At the PBE+U level, Gd4Co2In5 [P2/m, monoclinic] shows a highest spin moment of any atom of 7.000 μB.
At the DFT-HSE06 level, Y4P2Te3 [P-43m, cubic] shows a calculated minimum direct band gap of 0.711 eV.
According to DFT-PBEsol, InAl2P3 [P3m1, trigonal] has a B_0 of 79 GPa.
As measured, unstrained TiO2 (anatase, I41/amd) has a band gap of 3.2 eV. According to GW (G₀W₀@PBEsol), anatase TiO2 [I41/amd] (-3% biaxial strain in the (001) plane) has a calculated electronic band gap of 4.1 eV.
According to r2SCAN+rVV10, tolbachite (CuCl2) [C2/m, monoclinic] has a net spin moment of 0.3 μ_B/atom.
At the DFT-r2SCAN level, Zr3Ag [Pm-3m] (-1.5% biaxial strain in the (001) plane) (remark: without LO-TO splitting) shows a highest Γ-point phonon frequency of 193 cm^-1.
According to PW91, TaW2Mo2C5 [P3m1, trigonal] (at 4.5 GPa) has a calculated electronic band gap of 0.0 eV.
According to DFT-PBEsol, La4Y2O9 [R3, rhombohedral] (+1% biaxial strain in the (0001) plane) (remark: doubtful) has a m_h* (harmonic average over directions) of 2.785 m_e.
At the DFT-PBE level, HfMoS5 [Pm, monoclinic] (at 2.5 GPa) shows a calculated electronic band gap of 0.0 eV.
According to HSE06+D3(BJ), a freestanding sheet of ScAsSe2Te has a calculated electronic band gap of 0.6 eV.
According to DFT-PBE, L21 Co2VSi (on the lattice of Co2FeSi) has a mean nearest-neighbor separation of 2.434 Å and an average V-site bond length (8 nearest neighbors) of 2.434 Å.
In the lab, unstrained CoPd (alloy, Fm-3m) shows a saturation moment per atom of 1.165 μB (magnetic induction). At the DFT-PBE level, CoPd [P-6m2, hexagonal] (on the lattice of CoAg) shows a net spin moment of 1.2 μ_B/atom.